Computed values

Task: estimate the DFT (r2SCAN) result for Zn2Sn3Ta2O13 (P-1).
Answer: formation energy -2.2 eV per atom

Task: estimate the HSE06+D3 result for Ba2Ca2Cu2Ga2O6SSe (Pmma).
Answer: theoretical band gap 1.8 eV

Task: estimate the r2SCAN+rVV10 result for VCoGa2 (Fm-3m).
Answer: shear modulus 74 GPa and Young's modulus 193 GPa

Q: What does DFT (r2SCAN) give for NbO5Ta (I4_1md)?
A: The magnetic moment is 0.0 μB per atom.

Q: What does DFT (r2SCAN) give for La3Nb2N6 (I4/mmm) (no spin)?
A: The density is 6.81 g/cm³, the cohesive energy is 6.41 eV/atom and the states at Fermi level is 0.168 per eV per atom.

Q: What does DFT (r2SCAN) give for MgS2Zn (I-42d)?
A: The formation energy is -1.3 eV per atom.

Task: estimate the DFT (r2SCAN) result for the (321) surface of Pt3Ga3Ge4 (Im-3m).
Answer: surface energy 0.8 J/m²

Task: estimate the DFT (r2SCAN) result for CuNbNi2 (I4/mmm).
Answer: volume 12 Å³ per atom

Task: estimate the DFT (r2SCAN) result for AlCrGe11Ru11 (P3) (remark: the magnetic order is undecided).
Answer: magnetic moment 0.1 μB per atom

Q: What does BEEF-vdW give for ErNiZr (Pnma)?
A: The volume is 21 Å³ per atom.

Task: estimate the hybrid DFT (HSE06) result for MgO4Zn3 (Pmc2_1).
Answer: theoretical least direct gap 2.81 eV
In the lab, Mg0.25Zn0.75O (alloy, wurtzite, P63mc) shows a band gap of 3.8 eV (film, 300 K, optical absorption).

Task: estimate the r2SCAN+rVV10 result for Mg3SiTe (R-3m).
Answer: volume 26 Å³ per atom

Q: What does DFT-PBEsol give for Nb2O3Ta (P4/mmm)?
A: The shear modulus is 166 GPa and the Young's modulus is 414 GPa.

Q: What does DFT-PBEsol give for Ti12Al7Si17 (Amm2)?
A: The shear modulus is 105 GPa and the Young's modulus is 249 GPa.

Task: estimate the r2SCAN+rVV10 result for Pb2WMoO8 (I-4).
Answer: hole self-trapping energy 0.22 eV and depth of the self-trapped hole's level 0.88 eV

Q: What does r2SCAN+rVV10 give for Se4SiSn (I-4)?
A: The magnetic moment is 0.0 μB per atom.